Calculated properties

With DFT (PBEsol), we obtain for RbN3 [P4/mmm] a lowest optical phonon at the zone centre (negative if imaginary) of 97.15 cm⁻¹, a mean electronic relative permittivity of 2.538, a long-wavelength refractive index (mean over directions) of 1.593 and a birefringence (extraordinary less ordinary index) of 0.412. Calculations on layered LiRhO₂ (-3% biaxial strain in the (0001) plane) with DFT (PBE) yield a volume of 9.6 Å³/atom. With PET-OMAD-S (machine-learned potential), we obtain for CsCl-type ruthenium aluminide (at 3 GPa) a bulk modulus of 218 GPa. In experiments on RuAl (Pm-3m) at ambient pressure, the bulk modulus is 208 GPa (polycrystal, experimental column of Table 8). Calculations on fcc elemental silver with DFT (PBEsol) yield a lattice constant a of 4.055 Å, a density of 10.75 g/cm³, a mean distance to the nearest neighbour of 2.867 Å, a shortest distance from Ag to its first shell of neighbours of 2.867 Å and a longest distance from Ag to its first shell of neighbours of 2.867 Å. In the lab, it shows a = 4.085 Å and a density of 10.5 g/cm³ (pure).